{"formula": "C4HfNb2V", "sg": "I4/mmm, No. 139", "xc": "DFT (PBEsol)", "theoretical Eg [eV]": 0.0}
{"formula": "(100)-oriented BaGa2IrPt surface", "sg": "P4/nmm, No. 129", "case": "t_film = 4.4 Å", "xc": "DFT (PBEsol)", "theoretical Eg [eV]": 0.0}
{"formula": "beta-O3Te", "xc": "SCAN+rVV10", "theoretical Eg [eV]": 1.8, "lab value": "band gap 3.1 eV (reanalysis of a published diffuse reflectance spectrum)"}
{"formula": "Au6In5Bi", "sg": "R32", "xc": "hybrid DFT (HSE06)", "theoretical Eg [eV]": 0.0}
{"formula": "Fe2NiPdPt2", "sg": "Cm, No. 8", "xc": "hybrid DFT (HSE06)", "theoretical Eg [eV]": 0.0}
{"formula": "Ta2Ru3IrAl2", "sg": "P4mm", "case": "(110) surface, 8.7 Å film", "xc": "hybrid DFT (HSE06)", "theoretical Eg [eV]": 0.0}
{"formula": "AgAu2CuS8", "sg": "P2, No. 3", "xc": "hybrid DFT (HSE06)", "remark": "doubtful: two programs disagree under PBEsol", "theoretical Eg [eV]": 1.0}
{"formula": "(100)-oriented Ag4Al5 surface", "sg": "I4/mmm, No. 139", "case": "t_film = 12.8 Å", "xc": "hybrid DFT (HSE06)", "theoretical Eg [eV]": 0.0}
{"formula": "(100)-oriented As2CaY2 surface", "sg": "P4/mbm, No. 127", "case": "t_film = 11.6 Å", "xc": "HISS", "theoretical Eg [eV]": 0.0}
{"formula": "(100)-oriented AlZn surface", "sg": "P4/nmm, No. 129", "case": "t_film = 9.8 Å", "xc": "HISS", "theoretical Eg [eV]": 0.0}
{"formula": "(010)-oriented CoGaZr2 surface", "sg": "P2_1/m, No. 11", "case": "t_film = 5.6 Å", "xc": "hybrid DFT (HSE06)", "theoretical Eg [eV]": 0.0}
{"formula": "PtS8Se2Sn4", "sg": "Cm, No. 8", "case": "nanosheet, number of layers: 2", "xc": "HISS", "theoretical Eg [eV]": 2.3}
{"formula": "As3TaW", "sg": "C2/m, No. 12", "xc": "HSE12s", "theoretical Eg [eV]": 0.0}
{"formula": "(110)-oriented Ag2Nb3 surface", "sg": "I4/mmm, No. 139", "case": "t_film = 9.5 Å", "xc": "hybrid DFT (HSE06)", "theoretical Eg [eV]": 0.0}
{"formula": "(0001)-oriented Au2Cu3 surface", "sg": "R-3m, No. 166", "case": "t_film = 14.3 Å", "xc": "HSE12", "theoretical Eg [eV]": 0.0}
{"formula": "Cu2F8Ti", "sg": "P-3m1, No. 164", "xc": "HSE12s", "theoretical Eg [eV]": 5.9}